r2SCAN predicts that Sn$_{2}$CuPtNa$_{2}$ (Cccm) has an E$_{f}$ of -0.33 eV/atom.
r2SCAN+rVV10 gives Tl11AgSr12Br24Cl12 (Cm) an E$_{f}$ of -1.93 eV/atom.
r2SCAN predicts that Ga$_{2}$Si$_{2}$O$_{7}$ (C2/m) has an E$_{f}$ of -2.54 eV/atom.
HSE06+D3 predicts that In$_{2}$LiNaTe$_{4}$ (I-4) has an E$_{f}$ of -0.66 eV/atom.
SCAN gives Al$_{5}$Y$_{3}$O$_{12}$ garnet an E$_{f}$ of -3.62 eV/atom. In experiments on it, the formation enthalpy is -7177 kJ/mol (298 K, calorimetry).
r2SCAN+rVV10 predicts that RhRu$_{3}$Sc$_{8}$Ba$_{4}$Sb$_{4}$ (Cmmm) has an E$_{f}$ of -0.95 eV/atom.
HSE06+D3 gives Cd3Zn(SH)SeS2Cl (P21/m) an E$_{f}$ of -0.74 eV/atom.
r2SCAN predicts that RhPt$_{2}$Ge (Cmcm) has an E$_{f}$ of -0.32 eV/atom.
r2SCAN predicts that K2MgSiO4 (Pca21) has an E$_{f}$ of -2.67 eV/atom.
r2SCAN gives GaCuSi$_{2}$P$_{4}$ (I-42m) an E$_{f}$ of -0.32 eV/atom.
r2SCAN gives Ga$_{2}$CaO$_{4}$ (P2$_{1}$/c) an E$_{f}$ of -2.46 eV/atom.
r2SCAN gives Ti2GeSeS4 (P21/m) an E$_{f}$ of -1.18 eV/atom.
r2SCAN predicts that kumtyubeite (Ca$_{5}$Si$_{2}$O$_{8}$F$_{2}$) has an E$_{f}$ of -3.49 eV/atom.
r2SCAN predicts that Ta$_{3}$Zr$_{2}$La$_{2}$NaS$_{10}$ (Amm2) has an E$_{f}$ of -1.71 eV/atom.
r2SCAN+rVV10 gives Li2ZnSe2 (P-4m2) an E$_{f}$ of -1.13 eV/atom.
r2SCAN gives AlRuCoSi (Pmma) an E$_{f}$ of -0.62 eV/atom.